- Pb2Sn6Se7S [Cm], +2% biaxial strain in the (010) plane, other dimensions held: LDA calculated band gap 0.49 eV
- C8H20AuF6N4P [C2/m], at 2 GPa: TPSSh calculated band gap 4.38 eV
- orthorhombic Na<sub>2</sub>CuSbS<sub>4</sub> [Pmm2, no. 25]: BEEF-vdW calculated band gap 0.00 eV
- monoclinic C<sub>7</sub>H<sub>4</sub>BrNO [P2<sub>1</sub>, no. 4], at 1 GPa: HSE06+D3 calculated band gap 3.53 eV
- Ni3In [P63/mmc], at 16 GPa: r2SCAN+rVV10 calculated band gap 0.00 eV [measured: Ni3In (P63/mmc) at ambient pressure: band gap = 0 eV (a metal, no gap)]
- monoclinic C<sub>10</sub>H<sub>4</sub>Br<sub>2</sub>N<sub>4</sub>S<sub>4</sub> [P2<sub>1</sub>/c, no. 14]: r2SCAN+D3(BJ) calculated band gap 1.41 eV
- YLuAl₂O₆ [P-3m1], uniaxially strained by -1% along [1-100]: TASK calculated band gap 5.75 eV
- tetragonal Cu<sub>2</sub>MgGeSe<sub>4</sub> [I-4, no. 82]: PBEsol (remark: doubtful: the gap is so narrow that the bands may be crossed or inverted) calculated band gap 0.14 eV
- hexagonal AuCoO<sub>2</sub> [P6<sub>3</sub>/mmc, no. 194], -1.5% uniaxial strain along [0001]: r2SCAN+rVV10 calculated band gap 0.55 eV
- hexagonal W<sub>4</sub>AuGeC<sub>2</sub> [P-6m2, no. 187]: PBEsol calculated band gap 0.00 eV
- monoclinic Cu<sub>2</sub>PbGeS<sub>2</sub>Se<sub>2</sub> [C2, no. 5]: LDA calculated band gap 0.71 eV
- cubic strontium hexaboride [Pm-3m, no. 221]: HSE06 calculated band gap 0.41 eV [measured: band gap = 1.0 eV (cubic hexaboride (CaB6 type), 20 K, ARPES)]
- tetragonal CaCdZnSi<sub>2</sub> [I-4m2, no. 119]: HISS calculated band gap 0.00 eV
- orthorhombic BeCd<sub>2</sub>SeTe<sub>2</sub> [Imm2, no. 44]: HSE06 calculated band gap 1.77 eV
- orthorhombic Ca<sub>4</sub>TiSiO<sub>8</sub> [Cmmm, no. 65]: B3LYP calculated band gap 4.73 eV
- tetragonal LiHgPS<sub>4</sub> [I-4, no. 82]: r2SCANh calculated band gap 3.35 eV
- orthorhombic W<sub>2</sub>Co<sub>2</sub>Ni<sub>3</sub> [Cmmm, no. 65]: BEEF-vdW calculated band gap 0.00 eV
- C4H8N2O3 [P21], at 3 GPa: r2SCAN+D3(BJ) calculated band gap 4.73 eV [measured: C4H8N2O3 (P21) at ambient pressure: optical gap = 4.95 eV (powder, 300 K, optical absorption onset)]
- orthorhombic MnFe<sub>3</sub>C<sub>4</sub> [Pmm2, no. 25]: HSE06 calculated band gap 0.00 eV
- monoclinic AsSeF [P2<sub>1</sub>, no. 4]: HSE06+D3(BJ) calculated band gap 2.47 eV
- orthorhombic BaSrAl<sub>4</sub>S<sub>8</sub> [C222, no. 21], +2% biaxial strain in the (100) plane: TPSSh calculated band gap 4.85 eV
- C4HP5 [P21/c]: HISS (remark: doubtful: a missing or small moment may come from starting with too little spin, or none) calculated band gap 0.00 eV
- Zn5HgS4Se2 [P3m1]: PBEsol calculated band gap 0.77 eV
- orthorhombic LiHg<sub>2</sub>TlTe<sub>4</sub> [Fmm2, no. 42]: PBE0-1/3 calculated band gap 1.90 eV
- In5AlAs3Sb3 [Amm2]: HSE06 calculated band gap 0.00 eV
- orthorhombic Au<sub>3</sub>Zn [Immm, no. 71], on the lattice of Au3Al: r2SCAN calculated band gap 0.00 eV
- monoclinic Cd<sub>2</sub>Hg<sub>4</sub>S<sub>3</sub>Se<sub>3</sub> [Cm, no. 8], -0.8% biaxial strain in the (100) plane: HSE06 calculated band gap 0.56 eV
- tetragonal Li<sub>2</sub>BaCrO<sub>4</sub> [I-42m, no. 121], on the lattice of Li2SrCrO4: HSE06 calculated band gap 3.32 eV
- tetragonal Fe<sub>6</sub>CoSi [P4/mmm, no. 123], +1.5% biaxial strain in the (110) plane: r2SCAN calculated band gap 0.00 eV
- cubic perovskite strontium metasilicate, -0.5% biaxial strain in the (001) plane: r2SCAN calculated band gap 3.73 eV
- trigonal Tl<sub>2</sub>CrF<sub>6</sub> [P-3m1, no. 164]: LDA calculated band gap 0.00 eV
- rhombohedral Ta<sub>2</sub>Mo<sub>5</sub> [R-3m, no. 166]: mBEEF calculated band gap 0.00 eV